Calculated properties

compound; symmetry; system; functional; remark; volume [Å³/atom]; experiment
Ba10CaLa; I4/mmm; -2% biaxial strain in the (100) plane; r2SCAN; -; 57.9; -
ZnRhCuSi; F-43m; -; HSE06; -; 12.9; -
ordered Mg₀.₅Zn₀.₅S; P3m1; (0001)-plane biaxial strain: -1.2%; PBEsol; -; 20.5; -
Ag₂AlGaS₃Te; P1; -; r2SCAN; -; 23.4; -
Ba₂GeTe₄; P2₁/m; -; LDA; -; 35.1; -
zirconium nitride iodide; P4/nmm; -; HSE06+D3(BJ); -; 20.7; -
Rh₂Sn₃Pb; Fmm2; -; PBEsol; -; 19.9; -
ordered Sn₀.₂₅Si₀.₇₅; P4̄m2; at a pressure of 0.5 GPa; HSE12; -; 23.0; -
Ti₃C₂N; P3̄m1; -; PBEsol; -; 9.7; -
YAsO3; R3m; -; PBEsol; -; 17.1; -
Ag₂HgPbS₂TeSe; P1; -; HSE06; -; 28.5; -
Mo₃S₄SeTe; Cm; at a pressure of 2 GPa; GFN1-xTB (tight binding); doubtful: it relaxed to a cell whose proportions differ from the given one's by over 8%; 18.0; -
C₂Si₃; Imm2; -; r2SCAN; -; 11.9; -
Li4Sr3Sn2N6; C2/m; -; PBEsol; -; 14.3; -
AlAgCu₄; F4̄3m; -; r2SCAN; -; 13.2; -
Nb₄Rh; I4/m; -; HISS; -; 16.9; -
γ-TiAl; P4/mmm; -; EAM (force field); -; 17.4; -
Na₂TlPSe₄; I4̄2m; at a pressure of 4 GPa; HSE06; -; 24.9; -
ordered W₀.₆₂₅Mo₀.₃₇₅; P4̄m2; -; WC; -; 15.9; -
W₃Te₄; P6₃/m; +1.5% strain applied along the [11̄00] axis; PET-OMat-S (machine-learned potential); -; 25.2; -
SrCaLa4In2N2; I4/mmm; +3.6% uniaxial strain along [110]; optB86b-vdW; -; 26.8; -
YSc₂InP; P4/mmm; -; HSE06; -; 25.0; -
h-TiAl₂; -; -; EAM (force field); -; 17.1; volume = 16.09 Å³/atom (diffraction)
ZrTaAu; P4/nmm; -; PET-OMAD-S (machine-learned potential); -; 18.7; -